## BeCu2GeS4 (I-4)
r2SCAN meta-GGA results
onset of strong absorption (10 per μm): 1.997 eV
reflectance at 589 nm: 33.63 %
refractive index at 589 nm: 3.547
extinction coefficient at 589 nm: 0.838
refractive index at 193 nm: 2.325
extinction coefficient at 193 nm: 1.244

## ordered Cd0.6Mg0.4Se0.8Te0.2 (R3m)
DFT (PBEsol) results
remark: doubtful: the gap is so narrow that the bands may be inverted
hole mass (harmonic mean over directions): 0.248 m_e

## MoCo2Al (Fm-3m), spins parallel
DFT (PBEsol) results
volume: 12.3 Å³/atom

## TiSn2PtSe8 (P2/m), on the lattice of ZrSn2PtSe8
HSE06+D3 results
theoretical band gap: 0.69 eV

## Cu3AsTe4 (Pm)
PET-OMat-S (machine-learned potential) results
bulk modulus: 50 GPa

## Sn5SiC4 (Cm)
DFT-LDA results
density of states within about 0.2 eV of the Fermi level: 0.323 states/eV per atom

## Co6AlGa (P4/mmm), +0.75% biaxial strain in the (110) plane
PBEsol+DMFT results
theoretical band gap: 0.00 eV

## NbW2Ge2Si4 (Fmm2)
DFT (PBEsol) results
volume: 14.2 Å³/atom

## Ni2Co3Ga (Cmmm)
PET-OMat-S (machine-learned potential) results
volume: 11.3 Å³/atom

## ordered InSn0.5Ge0.5Te2 (P1)
DFT (PBEsol) results
formation energy: -0.22 eV/atom

## I (I4/mmm), at 6 GPa
r2SCAN+D3(BJ) results
volume: 31.6 Å³/atom
expt.: I (Cmce) at ambient pressure: volume 42.63 Å³/atom (diffraction)

## Ni6Al5Ga (Cmmm)
HSE06 hybrid DFT results
formation energy: -0.68 eV/atom

## ordered Cd0.2Hg0.8Se0.6S0.2Te0.2 (C2221), +1% biaxial strain in the (010) plane
Stillinger-Weber (force field) results
volume: 28.7 Å³/atom

## Ba2Cr4As4N (Pmmm), no spin
r2SCAN meta-GGA results
volume: 19.1 Å³/atom

## NbWMoS6 (P3m1)
rVV10 results
remark: without LO-TO splitting
highest zone-center phonon frequency: 429 cm-1

## C6H8B2O4 (P-1), -1.2% biaxial strain in the (010) plane
N12-SX results
theoretical smallest direct gap: 4.429 eV